monoclinic LaB3O6 in C2/c, biaxial ε_∥ = -1.2%, (001) plane
functional: GGA-PBEsol
E_strained − E_unstrained: 1.950 meV/atom
mean in-plane stress σ_∥ (positive = tensile): -2.283 GPa

orthorhombic Rb2Pd3Te4 in Fddd
functional: MACE-MPA-0 (machine-learned potential)
min. optical phonon freq. at Γ (imag. as negative): 15.76 cm⁻¹

orthorhombic ordered Cd0.5Zn0.5F2 in Cmmm, uniaxial [100] strain of -3%
functional: GGA-PBEsol
largest F–ligand distance in the first coordination shell: 2.226 Å
mean strain normal to the load axis: 0.944 %

tetragonal ordered CdSe0.5Te0.5 in P-4m2, biaxial ε_∥ = +2%, (001) plane
functional: optB88-vdW
E_strained − E_unstrained: 2.703 meV/atom
mean in-plane stress σ_∥ (positive = tensile): 0.655 GPa

orthorhombic PtNiGe2 in Pmc21, uniaxial [001] strain of -3%
functional: GGA-PBEsol
lattice parameter along the a axis: 3.612 Å
cell parameter along the b axis: 6.030 Å
unit-cell edge length c: 5.343 Å
crystal density: 11.39 g/cm3
average nearest-neighbor distance: 2.388 Å
shortest bond length from Ge to its first coordination sphere: 2.366 Å

Bi2Sb2P3Cl3 in Cm
functional: PET-OMAD-S (machine-learned potential)
heat of formation: -0.05 eV/atom

ScTaO4 in Cmmm
functional: MACE-MPA-0 (machine-learned potential)
heat of formation: -3.33 eV/atom

In2Ga4AlSb7 in Imm2
functional: GGA-PBE
remark: doubtful: it includes the strain energy of another functional's geometry
heat of formation: -0.11 eV/atom

orthorhombic Ba4AuCrO6 in Cmcm
functional: r²SCAN
magnetic moment: 0.00 μB/atom

trigonal WHfS4 in P3m1
functional: rev-vdW-DF2
density of states within about 0.2 eV of the Fermi energy: 0.279 states/eV per atom

tetragonal ordered Hf0.5Zr0.5O2 in P-4m2, biaxial ε_∥ = +1.5%, (001) plane
functional: WC
atomic volume: 11.3 Å³ per atom

trigonal NiCuIn in P3m1
functional: LDA
heat of formation: -0.06 eV/atom

rhombohedral VTaCSi in R3m, uniaxial [0001] strain of -2%
functional: LDA
atomic volume: 12.4 Å³ per atom

trigonal ScTaSe2Te2 in P3m1
functional: PBE+D3(BJ)
theoretical energy band gap: 0.00 eV

monoclinic ordered HfW0.5Mo0.5N2 in C2/m, uniaxial [010] strain of +1.2%
functional: GGA-PBEsol
density of states within about 0.2 eV of the Fermi energy: 0.249 states/eV per atom
E_strained − E_unstrained: 1.938 meV/atom
tension-positive uniaxial stress: 4.910 GPa

rhombohedral MnTi2SnO6 in R3
functional: SevenNet-0 (machine-learned potential)
remark: without LO-TO splitting
highest optical phonon frequency at Γ: 640 cm⁻¹

dhcp Al
functional: GGA-PBEsol
lattice parameter along the a axis: 2.837 Å
unit-cell edge length c: 9.351 Å
crystal density: 2.749 g/cm3
average nearest-neighbor distance: 2.837 Å
measured: Al (cubic, Fm-3m): density 2.7 g/cm³ (293 K)

tetragonal ordered Sn0.1Si0.9 in I-4
functional: GGA-PBE
remark: without LO-TO splitting
highest optical phonon frequency at Γ: 488 cm⁻¹

trigonal Ge11C in P3m1
functional: GFN1-xTB (tight binding)
min. optical phonon freq. at Γ (imag. as negative): 21.79 cm⁻¹

tetragonal Cs2InSbBrCl5 in I4mm
functional: PET-OMat-S (machine-learned potential)
atomic volume: 37.9 Å³ per atom

rock-salt GeC
functional: GGA-PBEsol
density of states within about 0.2 eV of the Fermi energy: 0.421 states/eV per atom
average v_F: 7.005 10⁵ m/s
shear modulus (VRH average): 111.3 GPa
Hill-averaged Young's modulus: 278.2 GPa
elastic modulus C11: 297.5 GPa
elastic modulus C12: 129.7 GPa

tetragonal Al2Co in P4/mmm
functional: r²SCAN
density of states within about 0.4 eV of the Fermi energy: 0.394 states/eV per atom

orthorhombic MoCr2Si6 in C222, biaxial ε_∥ = -0.5%, (001) plane
functional: GGA-PBE
theoretical minimum direct band gap: 0.457 eV

tetragonal SbO2 in P42/mnm
functional: r²SCAN
atomic volume: 13.5 Å³ per atom
measured: SbO2 (Pna21): volume 12.83 Å³/atom (diffraction)

tetragonal NbVN2 in P4/mmm
functional: GGA-PBEsol
atomic volume: 9.6 Å³ per atom

monoclinic ordered Hf0.5Zr1.5Cu in P2/m, +3% [001]/[010] shear strain
functional: PET-OMat-S (machine-learned potential)
E_strained − E_unstrained: 2.864 meV/atom
shear component of the stress tensor: 1.585 GPa

hexagonal ZrVS4 in P-6m2, biaxial ε_∥ = +0.5%, (0001) plane
functional: r²SCAN
magnetic moment: 0.17 μB/atom

rutile SnO2 in P42/mnm, at 4.5 GPa
functional: GW (G₀W₀@PBE)
theoretical energy band gap: 2.43 eV
measured: SnO2 (tetragonal, P42/mnm) at ambient pressure: band gap 3.6 eV

tetragonal Pb2AlTaO6 in P4/mmm, +1% (001) biaxial strain, out-of-plane dimension fixed
functional: PET-OMAD-S+D3(BJ) (machine-learned potential)
E_strained − E_unstrained: 3.357 meV/atom
mean in-plane stress σ_∥ (positive = tensile): 4.400 GPa

hexagonal GaBAs2 in P-6m2
functional: r2SCAN+rVV10
atomic volume: 22.8 Å³ per atom

TaWMo2N4 in P3m1
functional: PET-OMat-S (machine-learned potential)
min. optical phonon freq. at Γ (imag. as negative): 58.55 cm⁻¹

monoclinic Zn2As2O7 in C2/m, +2% strain along [010], no Poisson relaxation
functional: r²SCAN
directionally averaged hole effective mass (harmonic mean): 1.639 m_e
E_strained − E_unstrained: 2.394 meV/atom
tension-positive uniaxial stress: 3.426 GPa